Computed values

crystal; space group; case; functional; remark; result; experimental value
Co4 Fe1 Ti3; Im-3m; -; optB88-vdW; -; "density of states within about 0.2 eV of the Fermi level 1.633 states/eV per atom; spin polarisation near the Fermi level -33.67 %; largest spin moment on one atom 2.575 μB"; -
Gd1 In1 Pd2; Fm-3m; biaxial ε∥ = +2%, (001) plane; optB88-vdW+U; -; calculated band gap 0.00 eV; -
Ag3 Nb1 Se3 Te1; R3m; -; WC; -; hole mass (harmonic mean over directions) 0.596 m_e; -
ordered Cd0.25Mg0.75Se0.5S0.25Te0.25; Cm; -; DFT-LDA; -; mean electron effective mass 0.17 m_e; -
Pd1 Ta3 Zn2; P4/mmm; -; HSE; without LO-TO splitting; highest zone-center phonon frequency 229 cm-1; -
ZrHf2Ru3; P4/mmm; -; PET-MAD-S 1.6 (machine-learned potential); -; formation energy -0.83 eV/atom; -
Cl1 H2 Hg1 N1; Pmma; -0.5% [010] uniaxial strain; HSE06+D3; -; volume 15.1 Å³/atom; -
ordered LaSn0.25Ge0.75; Cm; biaxial ε∥ = -3%, (010) plane; HSE12s; -; "density of states within about 0.2 eV of the Fermi level 0.758 states/eV per atom; energy relative to the unstrained cell 24.96 meV/atom; mean in-plane stress, positive in tension -4.764 GPa"; -
As2 In5 N2 Sb1; R3m; -; r²SCAN; -; formation energy 0.05 eV/atom; -
Cl6 Lu1 Rb3; R-3; -; HSE; doubtful: two programs disagree under PBEsol; calculated smallest direct gap 6.487 eV; -
Ge7Sn3; Imm2; -; GFN1-xTB (tight binding); without LO-TO splitting; highest zone-center phonon frequency 234 cm-1; -
Hf1 S5 Se1 Sn2; Cm; -1.5% [001] uniaxial strain; HSE06+D3(BJ); -; calculated smallest direct gap 1.680 eV; -
Bi1 Cl1 S2 Zn1; C2/m; -; SevenNet-l3i5 (machine-learned potential); -; formation energy -0.64 eV/atom; -
tin selenide (SnSe); I4/mmm; pressure: 2 GPa; optB88-vdW; -; density of states within about 0.2 eV of the Fermi level 0.142 states/eV per atom; -
Pd1 Sn2; Pnnm; -; GGA-PBEsol; -; formation energy -0.40 eV/atom; Pd1 Sn2 (I41/acd): formation enthalpy -150 kJ/mol (at 300 K, by direct drop calorimetry)
Ti3SSe5; P3m1; -; r2SCAN+rVV10; without LO-TO splitting; highest zone-center phonon frequency 355 cm-1; -
CdZn2Ga; P4/mmm; -; GGA-PBEsol; -; "density of states within about 0.2 eV of the Fermi level 0.295 states/eV per atom; elastic constant C11 62.12 GPa; elastic constant C12 76.07 GPa; elastic constant C13 59.95 GPa; elastic constant C33 111.7 GPa; elastic constant C44 15.62 GPa"; -
Hf2 Ru1 Zn1; Fm-3m; -; r2SCAN+D3(BJ)+SOC; -; volume 17.2 Å³/atom; -
Br4 In1 Na2 Tl1; P2/m; -; HSE; -; calculated band gap 3.19 eV; -
CsAgAsCl6; C2; +1% uniaxial strain along [001]; DFT-LDA; -; calculated band gap 0.00 eV; -
Cl4 Cu1 Na3; I-42m; -; r²SCAN; -; "shear modulus (Hill average) 3.51 GPa; Young's modulus (Hill average) 10.04 GPa; elastic constant C11 28.00 GPa; elastic constant C12 23.09 GPa; elastic constant C13 23.05 GPa"; -
ordered In0.75Ga0.25Se0.5S0.5; R3m; pressure: 1.5 GPa; r2SCAN+D3(BJ); without LO-TO splitting; highest zone-center phonon frequency 300 cm-1; -
zirconium trisulfide (ZrS3); P21/m; biaxial ε∥ = -2.4%, (001) plane; PET-OMat-S+D3(BJ) (machine-learned potential); -; volume 19.5 Å³/atom; -
RbPbSbCl6; P312; at 0.5 GPa; BLYP; -; calculated smallest direct gap 2.990 eV; -